Computed values

* Sc2GaAlSe6 [R3]: MACE-MPA-0 (machine-learned potential) E_f -1.15 eV atom⁻¹
* Na₆AsBi [P6̄m2]: SevenNet-0 (machine-learned potential) arithmetic mean of the Voigt and Reuss shear moduli 5.86 GPa, Young's modulus (Voigt–Reuss–Hill average) 15.77 GPa, C11 24.73 GPa, C12 17.58 GPa, C13 8.99 GPa, C33 33.49 GPa
* AlIn₂P₃ [P3m1]: GGA-PBEsol compression modulus 72 GPa
* ZrAl₂PbO₆ [I4̄2m], at 15 GPa: GGA-PBEsol calculated band gap E_g 1.65 eV
* As₂S₃ (arsenic trisulfide) [P1̄]: PBE+D3(BJ) lattice constant a 5.807 Å, b-axis lattice constant 8.509 Å, c-axis length 9.944 Å, D_calc 3.464 g/cc, mean nearest-neighbor separation 2.282 Å, shortest S–X distance (X in the first shell) 2.274 Å [experiment: a = 5.758, b = 8.717, c = 10.268 Å (single crystal, single-crystal X-ray diffraction, on the paper's own axes); As2S3 (orpiment, monoclinic, P21/c): density = 3.46 g/cm³]
* ZnAg₂C₄N₄S₄ [C2/c], +1.5% uniaxial strain along [100]: HSE06@PBE calculated band gap E_g 4.32 eV
* SnMgS₂ [P4/nmm], at 6 GPa: r2SCAN+rVV10 conduction-band effective mass 0.42 m0
* Nb6AlAs [Pm-3]: DFT-LDA atomic volume 16.5 A^3/atom